Simulation summary

Q: What does PET-OMat-S+D3(BJ) (machine-learned potential) give for ordered Cd0.5Hg0.5S0.5Te0.5 in P3m1 (+0.8% (0001) biaxial strain)?
A: The V/N is 30.5 Å³ per atom.

Q: What does r²SCAN give for In5GaSb6 in Pm (-1.2% uniaxial strain along [010])?
A: The calculated Eg is 0.00 eV.

Q: What does GGA-PBEsol give for Ir1 Mo1 Ni2 Si4 in Pm?
A: The ΔEf is -0.50 eV/atom.

Q: What does GGA-PBE give for ordered Sc0.875In0.125N in C2/m (+0.5% (010) biaxial strain) (remark: doubtful)?
A: The average electron effective mass is 0.28 m0.

Task: estimate the r²SCAN result for YRu2Si2 in I4/mmm.
Answer: V/N 16.6 Å³ per atom

Q: What does MACE-MPA-0 (machine-learned potential) give for Mo1 O4 Sn1 in Cmmm?
A: The V/N is 12.4 Å³ per atom.

Q: What does EAM (force field) give for Fe1 Ni3 in R-3m?
A: The V/N is 11.1 Å³ per atom.
When Fe1 Ni3 (Pm-3m) is measured, the volume is 11.14 Å³/atom (diffraction).

Q: What does rev-vdW-DF2 give for Mg1 O3 Sn2 in P4/nmm?
A: The V/N is 17.6 Å³ per atom.